filled skutterudite GdFe4P12: theory against experiment

Volume
- calculated, DFT (r2SCAN): 13.77 Å³/atom
- calculated, PBE+U: 13.92 Å³/atom
- lab: 13.93 Å³/atom (diffraction)

Lattice constant a
- calculated, PBE+U: 7.793 Å
- lab: 7.795 Å (diffraction)
- lab: 7.796 Å (powder XRD)
- lab: 7.795 Å (filled skutterudite)